DFT results

Al2GaN3 (space group P-3m1) by PBEsol => volume 9 Å^3/atom
GeSi3 (space group P-4m2), -1.6% (001) biaxial strain by r2SCAN => volume 20 Å^3/atom
OsO2 (space group P42/mnm) by PBE => volume 11 Å^3/atom [expt.: volume 10.75 Å³/atom (diffraction)]
Ta3Al (space group P63/mmc) by PBEsol => volume 17 Å^3/atom
alpha-Hf by r2SCAN => volume 22 Å^3/atom [expt.: volume 22.35 Å³/atom (diffraction)]
cubic perovskite KTaO3, pressurized to 5 GPa by LAK => volume 13 Å^3/atom [expt.: KTaO3 (Pm-3m) at ambient pressure: volume 12.69 Å³/atom (298 K, diffraction)]
L12 HfRh3 by PET-OMAD-S (machine-learned potential) => volume 15 Å^3/atom [expt.: volume 14.96 Å³/atom (diffraction)]
Cs2TiCl6 (space group Fm-3m) by PBEsol => volume 29 Å^3/atom [expt.: volume 29.64 Å³/atom (diffraction)]
alpha-WC by SevenNet-0 (machine-learned potential) => volume 11 Å^3/atom [expt.: volume 10.38 Å³/atom (diffraction)]
hcp Tc (space group P63/mmc) by r2SCAN => volume 14 Å^3/atom [expt.: volume 14.30 Å³/atom (diffraction)]
Al2BN3 (space group I-4m2) by r2SCAN => volume 9 Å^3/atom
cuprite (Cu2O), pressurized to 16 GPa by rigid-ion Morse (force field) => volume 12 Å^3/atom [expt.: Cu2O (Pn-3m) at ambient pressure: volume 12.96 Å³/atom (diffraction)]
GaB3As4 (space group P-43m) by LDA => volume 15 Å^3/atom
GaAlN2 (space group R-3m) by PBE+D3(BJ) => volume 9 Å^3/atom
InAlP2 (space group P-4m2), uniaxial strain ε = -2.4% along [100] by GFN1-xTB (tight binding) => volume 24 Å^3/atom
Mo, pressurized to 10 GPa by r2SCAN => volume 15 Å^3/atom [expt.: Mo (Im-3m) at ambient pressure: volume 15.59 Å³/atom (diffraction)]
VWCN (space group R3m) by PBE => volume 10 Å^3/atom
galena (PbS), +1.2% (001) biaxial strain by r2SCAN => volume 27 Å^3/atom [expt.: unstrained PbS (Fm-3m): volume 26.06 Å³/atom (250 K, diffraction)]
CsLaS2 (space group R-3m) by MACE-MPA-0 (machine-learned potential) => volume 33 Å^3/atom
InN, +3.6% (0001) biaxial strain by PBEsol => volume 16 Å^3/atom [expt.: unstrained InN (P63mc): volume 15.39 Å³/atom (diffraction)]
InGaN2 (space group P3m1) by MACE-MPA-0 (machine-learned potential) => volume 14 Å^3/atom
L12 MgAg3 (space group Pm-3m), -0.8% (001) biaxial strain by EAM (force field) => volume 18 Å^3/atom [expt.: unstrained MgAg3 (Pm-3m): volume 17.34 Å³/atom (diffraction)]
CdAs2O6 (space group P-31m), uniaxial strain ε = +0.75% along [0001] by LDA => volume 11 Å^3/atom [expt.: unstrained CdAs2O6 (P-31m): volume 10.91 Å³/atom (293 K, diffraction)]
AlSb by MACE-MPA-0 (machine-learned potential) => volume 30 Å^3/atom [expt.: volume 28.86 Å³/atom (diffraction)]
Ti2VCN2 (space group I4/mmm) by PBE => volume 9 Å^3/atom
TiTaW2 (space group P4/mmm) by PBE+rVV10L => volume 16 Å^3/atom
LiF by PBEsol => volume 8 Å^3/atom [expt.: volume 8.17 Å³/atom (diffraction)]
AgMo (space group P4/nmm) by MS2 => volume 16 Å^3/atom
fluorite-type SrCl2 by PET-OMAD-S+D3(BJ) (machine-learned potential) => volume 26 Å^3/atom [expt.: volume 28.30 Å³/atom (diffraction)]
YB6 (space group Pm-3m), pressurized to 7.5 GPa by PBEsol => volume 9 Å^3/atom
PbAl2C2 (space group P-3m1) by PBEsol => volume 14 Å^3/atom
Li2CuPb (space group F-43m) by LDA => volume 16 Å^3/atom